Crystal, Symmetry, Theory, Volume [Å³/atom], experimental value
In3Al4P4Sb3, R3m, HSE12, 26, -
AlRbO2, No. 122, N12, 15, AlRbO2 (Fd-3m): volume 15.47 Å³/atom (diffraction)